Crystal & Case & Functional & Eb^BSE (lowest singlet exciton) [eV] & Splitting between the lowest singlet and the lowest bright exciton [meV] & Energy spacing from the lowest singlet exciton (S1) to the first nondark one [meV] & Total oscillator strength density of the lowest-lying bright exciton [per nm³] & Oscillator strength f of the lowest-energy bright exciton, maximized over light polarization [per nm³] & E(S1) − E(T1) [meV] & measured \\
\hline
corundum-type Ga2O3 & gap: G0W0 & the Bethe-Salpeter equation (on r2SCAN's bands) & 0.241 & 0.000 & 0.000 & 0.67 & 1.0 & 19.1 & exciton binding 0.11 eV (from a fit to a strongly broadened absorption onset, by optical absorption and ellipsometry) \\